Calculated properties

LaAuZn2Ga (I-4m2) by HSE06 → theoretical bandgap energy 0.00 eV
dititanium carbide (P42/mnm) by PBEsol → cell volume per atom 12.9 Å3/atom
ScPS2Se2 (C2) by r²SCAN → avg. NN distance at the Sc site (4 neighbors) 2.622 Å
SrInClBr2 (P21/m), biaxially strained by +2.4% in the (001) plane by LDA → theoretical bandgap energy 2.87 eV
TaCr2 (Fd-3m) by PET-OMat-S (machine-learned potential) (remark: without LO-TO splitting) → top zone-centre optical mode 405 1/cm
K2MgH3F (Immm), -1% biaxial strain in the (001) plane by PBEsol → theoretical bandgap energy 3.43 eV
CdO (Fm-3m) by rVV10 → cell volume per atom 13.7 Å3/atom; vs experimental value: volume 12.94 Å³/atom (diffraction)
HfInSe2 (R-3m) by SevenNet-l3i5 (machine-learned potential) → min. optical phonon freq. at Γ (imag. as negative) -31.24 1/cm
RbKPdBr2Cl2 (P2/m) by r²SCAN → cell volume per atom 33.0 Å3/atom
TaV5 (C2/m) by PET-OMat-S (machine-learned potential) → maximum zone-centre phonon frequency ω_max of the modelled cell 249.6 1/cm
NaLi2LaP2 (P-3m1) by PBEsol → effective mass of electrons 0.41 m_0
CaPdAu6 (I4/mmm) by LDA (remark: doubtful: it includes the strain energy of another functional's geometry) → E_form -0.30 eV atom⁻¹
ZnRh2In (Fm-3m) by vdW-DF-cx (remark: doubtful) → mean Fermi velocity ⟨v_F⟩ 6.622 10⁵ m/s
kawazulite (Bi2Te2Se), uniaxial strain ∥ [1-100]: -1.5% by PET-OMat-S+D3(BJ) (machine-learned potential) → min. optical phonon freq. at Γ (imag. as negative) 38.49 1/cm
Ta3Ga (P4/mmm) by HISS → theoretical bandgap energy 0.00 eV
MgHf3N4 (Pm-3m) by PET-MAD-S 1.6 (machine-learned potential) → Voigt–Reuss–Hill shear modulus 174.2 GPa, Young's modulus (Voigt–Reuss–Hill average) 422.1 GPa, stiffness matrix element C11 532.3 GPa, stiffness matrix element C12 99.14 GPa, stiffness matrix element C44 150.6 GPa, ν_VRH 0.211